First-principles data

crystal  space group  system  functional  remark  result  observed
Ta₃Nb₂S₂  I4/mmm  -  r²SCAN+rVV10  -  volume 17.1 Å³/atom  -
SrBe2N2  I4/mcm  -  HSE06  -  theoretical least direct gap 3.18 eV; density 3.77 g/cm³; energy above competing phases -121 meV/atom  -
MgV₈O₉  C2/m  -  r2SCAN  -  energy of formation -2.29 eV/atom  -
TiTeI  P-3m1  -  rev-vdW-DF2  -  energy of formation -0.70 eV/atom  -
NaEuTi₂O₆  P1  -  r2SCAN  -  density 5.03 g/cm³; energy above competing phases 38 meV/atom; cohesive energy 6.08 eV/atom  -
RbCuHfTe₃  P2₁/m  -  r²SCAN+rVV10  -  volume 30.8 Å³/atom  -
ZrMoTe2S2  P3m1  -  r2SCAN  -  density 5.39 g/cm³; cohesive energy 4.67 eV/atom; states at Fermi level 0.158 per eV per atom  -
Cs2TiVCl6  P-3m1  -  r²SCAN+rVV10  -  energy of formation -2.12 eV/atom  -
U₄O₁₁  Cmmm  -  r²SCAN+U  -  energy of formation -3.25 eV/atom  -
Cs₃Pd₃S₄  Cmmm  -  r2SCAN  -  largest atomic moment 0.16 μB; magnetisation 0.00 T; size of the spin polarisation at Fermi level 0.0 %; lead of parallel spins over the best other order -1 meV per magnetic atom  -
Tl₄HgTe₃  Ibam  -  HSE06  -  theoretical band gap 0.41 eV  -
LaMnC₂  Pmc2₁  -  r2SCAN  -  volume 14.7 Å³/atom  -
CsP₂N₃F₂  P31m  -  r2SCAN  -  density 3.60 g/cm³; cohesive energy 4.47 eV/atom  -
PrB6  Pm-3m  -  PBE  -  density 4.79 g/cm³; energy above competing phases -93 meV/atom; states at Fermi level 0.11 per eV per atom  density = 4.86 g/cm³
ScRuBe₄  P6̄m2  spin polarisation off  r2SCAN  -  bulk modulus 126 GPa  -
Cs₂Pd₃Se₅  P6̄m2  -  HSEsol  -  theoretical band gap 1.31 eV  -
Ta₄B₇  P6̄m2  -  PBE  -  volume 9.8 Å³/atom  -
LaY₃O₆  R3  -  r2SCAN  -  volume 15.2 Å³/atom  -
Na₆UMg₂P  Pmmn  -  r2SCAN  the magnetic order is undecided  net moment 0.30 μB/atom  -
VFe₄Zn₃C  P4/mmm  -  PBE  -  density 7.53 g/cm³; energy above competing phases 130 meV/atom; cohesive energy 4.03 eV/atom; states at Fermi level 0.88 per eV per atom  -
LuOCl  P4/nmm  compare: structure  RPBE against the same structure  -  energy in RPBE above the lower structure in its try's report 78 meV per atom  -
Mn₃O₄  C2/c  -  r²SCAN+U  -  volume 11.7 Å³/atom  Mn3O4 (I41/amd): volume = 11.22 Å³/atom (diffraction)
AgMgF₅  Imma  -  r2SCAN  -  density 3.42 g/cm³; energy above competing phases 50 meV/atom; cohesive energy 3.54 eV/atom  -
RbO3  Amm2  -  r2SCAN  -  energy of formation -0.66 eV/atom  -
K₂BeTe₂  Ibam  -  r2SCAN  -  net moment 0.00 μB/atom  -
Na₂W₅O₁₆  Fmm2  -  r2SCAN  -  density 6.89 g/cm³; energy above competing phases 46 meV/atom; cohesive energy 6.09 eV/atom  -
Na₂Li₂BaTe₃  P4mm  element: Ba  PBEsol, harmonic  -  lowest optical phonon at Γ (negative if imaginary) by PBEsol 37 cm⁻¹; highest phonon at Γ without the LO shift by PBEsol 343 cm⁻¹; lowest phonon among the waves that double the cell (negative if imaginary) by PBEsol 14 cm⁻¹; most imaginary phonon (negative, or 0 if there is none) by PBEsol 0 cm⁻¹; top of the phonon spectrum by PBEsol 373 cm⁻¹; mean phonon frequency by PBEsol 148 cm⁻¹  -
Sb₄As₂Te₃  P3̄m1  -  r²SCAN+rVV10  -  net moment 0.00 μB/atom  -
MgMnFeF₆  P4̄2₁m  -  r²SCAN+U  -  theoretical band gap 3.19 eV  -
YH₃  Fm3̄m  -  PBE  -  density 4.44 g/cm³; cohesive energy 3.29 eV/atom; states at Fermi level 0.09 per eV per atom  YH3 (hexagonal, P-3c1): density = 3.946 g/cm³
La₂AgAu₂Al₅  Ibam  -  r2SCAN  -  density 7.26 g/cm³; energy above competing phases -9 meV/atom; cohesive energy 4.24 eV/atom; states at Fermi level 0.43 per eV per atom  -
NaCa₂ZrF₈  P4/mmm  -  r2SCAN  -  density 3.73 g/cm³; cohesive energy 5.35 eV/atom  -